Simulation summary

trigonal W6ZrLi8N12 (P-31m) was studied in r²SCAN, where its formation energy from the elements equals -0.91 eV/atom.
Within r2SCAN+rVV10, NbSiTe (P4/nmm) is found to have a formation energy from the elements of -0.56 eV/atom.
hexagonal GaMg6Ge2 (P-62m) was studied in r²SCAN, where its formation energy from the elements equals -0.20 eV/atom.
In the lab, TiHfO4 (orthorhombic alpha-PbO2 type, disordered, Pbcn) shows a formation enthalpy of -2034 kJ/mol (powder, 298 K, oxide-melt solution calorimetry with tabulated oxide enthalpies). Within r²SCAN, monoclinic TiHfO4 (P2/c) is found to have a formation energy from the elements of -3.57 eV/atom.
rhombohedral GaMn2SrAs3 (R3m) was studied in r²SCAN, where its formation energy from the elements equals -0.66 eV/atom.
Within r²SCAN, ZnGaAlO4 (Imma) is found to have a formation energy from the elements of -2.44 eV/atom.
AlSi2C4P (I-42m) was studied in HSE, where its formation energy from the elements equals -0.19 eV/atom.
Measurements on Al2SiO5 (sillimanite, Pnma) find a formation enthalpy of -2589.1 kJ/mol. Within HSE, Al2SiO5 (I41/amd) is found to have a formation energy from the elements of -3.05 eV/atom.